Simulation summary

Task: estimate the r2SCAN+D3(BJ) result for C12H12Br2Cl2CuN2 in No. 2 (+3% biaxial strain in the (001) plane).
Answer: atomic volume 12.3 Å³/atom
In the lab, unstrained C12H12Br2Cl2CuN2 (P-1) shows a volume of 12.40 Å³/atom (111 K, diffraction).

Q: What does DFT (PBEsol) give for Pd2AuSn in No. 47?
A: The atomic volume is 16.5 Å³/atom.

Task: estimate the DFT (PBEsol) result for Nb5WC3N3 in No. 156 (-1.5% biaxial strain in the (10-10) plane).
Answer: atomic volume 10.6 Å³/atom

Task: estimate the MACE-MPA-0 (machine-learned potential) result for MgAg2MnO4 in P2/m (-0.75% biaxial strain in the (001) plane).
Answer: atomic volume 12.3 Å³/atom

Task: estimate the optB88-vdW result for Na2Zn2AsP in No. 115.
Answer: atomic volume 20.0 Å³/atom

Q: What does optPBE-vdW give for HgF in I4/mmm (at 0.5 GPa)?
A: The atomic volume is 19.5 Å³/atom.
Measurements on HgF (I4/mmm) at ambient pressure find a volume of 18.25 Å³/atom (diffraction).

Q: What does SevenNet-l3i5+D3(BJ) (machine-learned potential) give for LaFCl2 in No. 194?
A: The atomic volume is 23.9 Å³/atom.

Q: What does r2SCAN+rVV10 give for Mg4Pd6SnPb in No. 12?
A: The atomic volume is 16.5 Å³/atom.

Q: What does PET-OMat-S (machine-learned potential) give for HfNbO4 in No. 113?
A: The atomic volume is 12.6 Å³/atom.

Task: estimate the HSE06 hybrid DFT result for Co4Ta2Si3Ge in No. 38.
Answer: atomic volume 12.6 Å³/atom

Task: estimate the r2SCAN meta-GGA result for Sr2Ti2Sb2OF2 in No. 139.
Answer: atomic volume 19.7 Å³/atom

Q: What does r2SCAN meta-GGA give for Cu2ZnGeS2Te2 in No. 5 (-1.2% biaxial strain in the (001) plane)?
A: The atomic volume is 22.2 Å³/atom.

Q: What does CHGNet 0.3.0 (machine-learned potential) give for ZrCr2Ge2 in No. 139 (at 7.5 GPa) (remark: doubtful: it relaxed to a cell whose proportions differ from the given one's by over 8%)?
A: The atomic volume is 14.6 Å³/atom.

Task: estimate the DFT (PBEsol) result for C15 EuRh2 (-2.4% biaxial strain in the (001) plane).
Answer: atomic volume 17.3 Å³/atom
In experiments on unstrained EuRh2 (Fd-3m), the volume is 17.73 Å³/atom (diffraction).

Q: What does DFT (PBEsol) give for Al2SSe2 in No. 109 (at 4 GPa)?
A: The atomic volume is 23.7 Å³/atom.

Q: What does DFT (PBEsol) give for Sn6SSe4Te in No. 156?
A: The atomic volume is 26.6 Å³/atom.